Computed values

LaOF (space group #215) by HSE06 → calculated bandgap 6.43 eV
KBeP (space group #194) by DD-RSH-CAM → calculated bandgap 2.27 eV
KMg2Zn2P3 (space group #166) by HSE06 → calculated bandgap 0.94 eV
ZnGa2Se4 (space group #111) by HSE06 → calculated bandgap 2.24 eV; vs measured: ZnGa2Se4 (phase not stated): band gap = 2.2 eV (298 K, approximate)
chalcopyrite CdSnP2 by HSE06 → calculated bandgap 1.20 eV; vs measured: band gap = 1.17 eV (chalcopyrite, 298 K, direct)
CaAs (space group #189) by PBEsol → calculated bandgap 0.00 eV
BaNbO2N (space group #46) by HSE06 → calculated bandgap 1.02 eV; vs measured: BaNbO2N (alloy, Pm-3m): band gap = 1.8 eV (optical absorption edge)
V2O5 (space group #43) by r²SCAN → calculated bandgap 3.06 eV; vs measured: V2O5 (orthorhombic layered (Pmmn)): optical gap = 2.3 eV (single crystal, 300 K, transmission EELS)